How well do first-principles methods describe matlockite-type BaIF?

C33: calculated: GGA-PBEsol 34.89 GPa; PET-OMAD-S (machine-learned potential) 29.3 GPa; r²SCAN+rVV10 37.1 GPa | expt.: 31.9 GPa (sound velocities)
C44: calculated: r²SCAN+rVV10 23 GPa; PET-OMAD-S (machine-learned potential) 17.96 GPa; GGA-PBEsol 21.39 GPa | expt.: 19.2 GPa (sound velocities)
C11: calculated: PET-OMAD-S (machine-learned potential) 48.99 GPa; GGA-PBEsol 60.59 GPa; r²SCAN+rVV10 63.9 GPa | expt.: 55.8 GPa (sound velocities)